Benchmark for C20H10F8O4 (P-1)

Volume
- calculated, rVV10: 10.43 Å³/atom
- calculated, SevenNet-l3i5+D3(BJ) (machine-learned potential): 10.28 Å³/atom
- calculated, DFT (LDA): 9.646 Å³/atom
- calculated, r2SCAN+rVV10: 10.14 Å³/atom
- lab: 11.25 Å³/atom (203 K, diffraction)